Q: What does GGA-PBE give for orthorhombic WVO4 (Pmma) ([100] axis strained uniaxially by -1%)?
A: The total magnetic moment per atom is 0.22 Bohr magnetons per atom.

Task: estimate the PET-MAD-S 1.6 (machine-learned potential) result for tetragonal ordered Mg1.5Cd1.5Sb2 (P-42m).
Answer: cell volume per atom 29.9 Å^3/atom

Task: estimate the HSEsol result for rock-salt NaF (Fm-3m) (at 4 GPa).
Answer: computed electronic band gap 8.98 eV
In the lab, NaF (Fm-3m) at ambient pressure shows a band gap of 11.5 eV (approximate).

Q: What does SevenNet-0 (machine-learned potential) give for NbGeSb (P4/nmm) (-1.5% uniaxial strain along [110])?
A: The cell volume per atom is 19.3 Å^3/atom.

Q: What does PET-OMat-S (machine-learned potential) give for rhombohedral CsO3Cl (R3m) ((11-20)-plane biaxial strain: +0.75%)?
A: The cell volume per atom is 21.6 Å^3/atom.
In experiments on unstrained CsO3Cl (R3m), the volume is 19.67 Å³/atom (298 K, diffraction).

Task: estimate the MS2 result for monoclinic Sn2Si4C5Ge (Pm).
Answer: cell volume per atom 13.1 Å^3/atom

Q: What does GGA-PBEsol give for hexagonal MnB2 (P6/mmm) ((0001)-plane biaxial strain: +0.75%)?
A: The cell volume per atom is 7.5 Å^3/atom.
Measurements on unstrained MnB2 (P6/mmm) find a volume of 7.93 Å³/atom (diffraction).

Task: estimate the GGA-PBEsol result for α-quartz SiO2 (P3221) (remark: doubtful).
Answer: polycrystalline Poisson's ratio ν (Hill average) 0.039
In the lab, it shows a Poisson's ratio of 0.08 (quartz, isotropic mean value for mineral).

Task: estimate the PBE+D3(BJ) result for a freestanding sheet of In6Se5S (uniaxial strain εxx = +2%, x ∥ shortest lattice vector).
Answer: CBM effective mass 0.19 m_0

Q: What does PW91+SOC give for rock-salt HfN (under 10 GPa)?
A: The density of states within about 0.2 eV of the Fermi energy is 0.299 states/eV per atom and the average Fermi velocity is 10.79 10⁵ m/s.

Task: estimate the MACE-MPA-0 (machine-learned potential) result for orthorhombic RuRhCo2Al4 (Pmm2) ([001] axis strained uniaxially by +1.5%).
Answer: cell volume per atom 12.7 Å^3/atom

Q: What does r2SCAN+rVV10 give for WPtS4 (P2/m)?
A: The mean distance d_avg of the 3 nearest atoms from the S site is 2.411 Å.